Computed values

With GGA-PBE, we obtain for cubic RuNi₂Ga in Fm3̄m (under 4 GPa) an average volume per atom of 12.3 A^3/atom.
With PET-OMat-S (machine-learned potential), we obtain for Al2Rh in P4/mmm (remark: without LO-TO splitting) a maximum zone-center phonon frequency (no LO-TO splitting) of 361 cm^-1.
Calculations on monoclinic Sn₄S₃Se₂Te₃ in Pm (-1.2% [010] uniaxial strain) with PBE+D3(BJ) yield a longest center-to-vertex distance in the Te coordination polyhedron of 2.944 Å and a mean transverse strain ε_trans of 0.393 %.
With GGA-PBEsol, we obtain for trigonal Ge₂SeTe in P3m1 (remark: doubtful) a directional harmonic mean hole mass ⟨1/mh*⟩⁻¹ of 0.092 m_e.
With HSE03, we obtain for orthorhombic perovskite sodium metaantimonate (relaxed from Pna2_1) a theoretical bandgap of 2.73 eV. Measurements on NaSbO3 (ilmenite, R-3) find a band gap of 3.6 eV.
Calculations on ScAlN2 in P3m1 with GGA-PBEsol yield a directional harmonic mean hole mass ⟨1/mh*⟩⁻¹ of 3.617 m_e.
With r²SCAN, we obtain for monoclinic W₃MoS₄Te₄ in Pm a theoretical bandgap of 0.00 eV.
Calculations on rhombohedral NaLiNb₂S₆ in R32 with GGA-PBEsol yield a ΔEf of -0.92 eV/atom.
Calculations on trigonal Cu₂GaAlO₄ in P3̄m1 (biaxial ε∥ = +1%, (0001) plane) with GGA-PBEsol yield an elastic strain energy of 1.588 meV per atom and an avg. in-plane stress (+ = tension) of 3.008 GPa.
Calculations on tetragonal La₂Cu₂In in P4/mbm with PBE+D3(BJ) yield an electronic density of states near the Fermi level (within about 0.2 eV) of 0.765 states/eV per atom.
Calculations on tetragonal Fe₆PtNi in P4/mmm (-1.5% axial strain along [100] at fixed cross-section) with GGA-PBEsol yield an average nearest-neighbor distance of 2.444 Å, a shortest Pt–X distance (X in the first shell) of 2.523 Å and a longest center-to-vertex distance in the Pt coordination polyhedron of 3.091 Å.
Calculations on tetragonal ScHf₂TaO₈ in I4̄ (biaxial ε∥ = +3%, (001) plane) with GGA-PBEsol yield a theoretical bandgap of 3.54 eV.
Calculations on Bi2FeAlO6 in P4/mmm (at 3 GPa) with PBE+U yield an electronic density of states near the Fermi level (within about 0.2 eV) of 0.043 states/eV per atom and a spin polarisation in the vicinity of the Fermi level of 43.44 %.
Calculations on monoclinic Y₂HfTiO₇ in Cm (biaxial ε∥ = +1%, (100) plane) with GGA-PBE (remark: doubtful: the k-points may have missed a band edge, or a crossing of bands) yield an electron effective mass of 4.61 m_e.
With GGA-PBE, we obtain for Hf2SnSiO8 in I-4m2 (+1.2% uniaxial strain along [110]) an average volume per atom of 12.3 A^3/atom.
Calculations on SnGeSi2S8 in P3 with MACE-MPA-0 (machine-learned potential) yield a lowest optical-branch frequency at the BZ center (negative for an imaginary mode) of -154.9 cm^-1.
With MACE-MPA-0 (machine-learned potential), we obtain for rhombohedral Al₅P₃Sb₂ in R3m a G_VRH of 31.97 GPa, an aggregate Young's modulus Y (VRH) of 84.03 GPa, a C11 of 121.3 GPa, a C12 of 51.51 GPa, a C13 of 49.49 GPa and a C33 of 135.4 GPa.
Calculations on hexagonal close-packed titanium with GGA-PBE yield an average volume per atom of 17.3 A^3/atom. As measured, Ti (P63/mmc) has a volume of 17.64 Å³/atom (diffraction).
With r²SCAN+rVV10, we obtain for common salt an average volume per atom of 21.2 A^3/atom. Experimentally, it has a volume of 22.43 Å³/atom (298 K, diffraction).
With GGA-PBEsol, we obtain for tetragonal Hf₂TiSiO₈ in I4̄m2 an average volume per atom of 11.4 A^3/atom.
Calculations on hexagonal KY₃S₃TeSe in P6̄ with GGA-PBEsol yield a theoretical min. direct gap of 1.057 eV.
With PET-OMAD-S (machine-learned potential), we obtain for Nb3TaO8 in C222 (at 16 GPa) an average volume per atom of 10.9 A^3/atom.
With r²SCAN, we obtain for rhombohedral Sn₂PbSi in R3m (-2% [0001] uniaxial strain) a mean transverse strain ε_trans of 0.425 %.
With GGA-PBEsol, we obtain for monoclinic Ag₂In₂GeS₆ in Cc (+1.12% [010]/[001] shear strain) a directional harmonic mean hole mass ⟨1/mh*⟩⁻¹ of 0.931 m_e, an elastic strain energy of 0.157 meV per atom and a stress in shear of 0.232 GPa.